Simulation summary

Ga1 In5 P6 (space group No. 115); PET-OMat-S+D3(BJ) (machine-learned potential) (remark: without LO-TO splitting); highest zone-center phonon frequency: 344 cm-1
CuPt-ordered GaAlAs₂, ε = +3.6% along [0001], all other strain components zero; GFN1-xTB (tight binding) (remark: without LO-TO splitting); highest zone-center phonon frequency: 305 cm-1
rock-salt CsCl (space group No. 225), under 4 GPa pressure; PBE+D3(BJ) (remark: without LO-TO splitting); highest zone-center phonon frequency: 145 cm-1; vs measured: CsCl (Pm-3m): highest zone-centre phonon 101 cm⁻¹ (film, far-infrared transmission)
Hf1 Se4 Ti1 (space group No. 141); DFT (PBE) (remark: without LO-TO splitting); highest zone-center phonon frequency: 349 cm-1
PtLiSi (space group F-43m), +2% biaxial strain in the (001) plane; DFT (PBEsol) (remark: without LO-TO splitting); highest zone-center phonon frequency: 446 cm-1
Co1 Pd1 Sn4 (space group No. 123); MACE-MPA-0 (machine-learned potential) (remark: without LO-TO splitting); highest zone-center phonon frequency: 177 cm-1
C2 Si1 Zr1 (space group No. 156); PET-OMat-S (machine-learned potential) (remark: without LO-TO splitting); highest zone-center phonon frequency: 845 cm-1
orthorhombic Ca₂Si, ε = -3% along [010], all other strain components zero; SevenNet-0+D3(BJ) (machine-learned potential) (remark: without LO-TO splitting); highest zone-center phonon frequency: 268 cm-1
Hf1 S1 Si1 (space group No. 129), +2% equibiaxial strain in (001); DFT (PBE) (remark: without LO-TO splitting); highest zone-center phonon frequency: 332 cm-1
GaAl2As3 (space group P3m1), +1.5% biaxial strain in the (0001) plane, other dimensions held; DFT (PBEsol) (remark: without LO-TO splitting); highest zone-center phonon frequency: 360 cm-1
Zn2NCl (space group P3m1), +3% biaxial strain in the (0001) plane; PBE+D3(BJ) (remark: without LO-TO splitting); highest zone-center phonon frequency: 589 cm-1
Cd2HgS2Se (space group Imm2); DFT (PBEsol) (remark: without LO-TO splitting); highest zone-center phonon frequency: 281 cm-1